First-principles data

Mg2PdPt9 (P4/mmm, no. 123); r2SCAN; average volume per atom: 15.2 A^3/atom
VPO4 (P63mc, no. 186); r²SCAN+U; average volume per atom: 20.1 A^3/atom [measured: VPO4 (Cmcm): volume = 10.65 Å³/atom (diffraction)]
Sr4ZnIr3O12 (P-1, no. 2); r2SCAN; average volume per atom: 12.3 A^3/atom
Nd2GeCl2 (P-3m1, no. 164); r²SCAN+rVV10; average volume per atom: 28.3 A^3/atom
RbCu2TaS4 (Ama2, no. 40); r2SCAN; average volume per atom: 24.4 A^3/atom
BaHgMnBr4 (P21/m, no. 11); r²SCAN+U+rVV10; average volume per atom: 34.1 A^3/atom
Nb15Mo (Cmmm, no. 65); r2SCAN; average volume per atom: 17.8 A^3/atom
Mg2TiRh3 (P4/mmm, no. 123); r2SCAN; average volume per atom: 14.7 A^3/atom
Ac2MgSnS6 (P21/c, no. 14); r2SCAN; average volume per atom: 24.0 A^3/atom
NaHgNpCl6 (P312, no. 149); r²SCAN+rVV10; average volume per atom: 28.0 A^3/atom
Ca6Si2Sb (Immm); r2SCAN; average volume per atom: 29.4 A^3/atom
BaLa2Mg9 (R-3m, no. 166); r2SCAN; average volume per atom: 28.8 A^3/atom
RhSbO4 (Imma); r2SCAN; average volume per atom: 13.7 A^3/atom
Cs2SrMgF6 (P4/mmm, no. 123); r2SCAN; average volume per atom: 18.3 A^3/atom
Co5Ir3 (Cmmm, no. 65); r2SCAN; average volume per atom: 12.5 A^3/atom
ZrTi2 (Cmcm, no. 63); r2SCAN; average volume per atom: 19.4 A^3/atom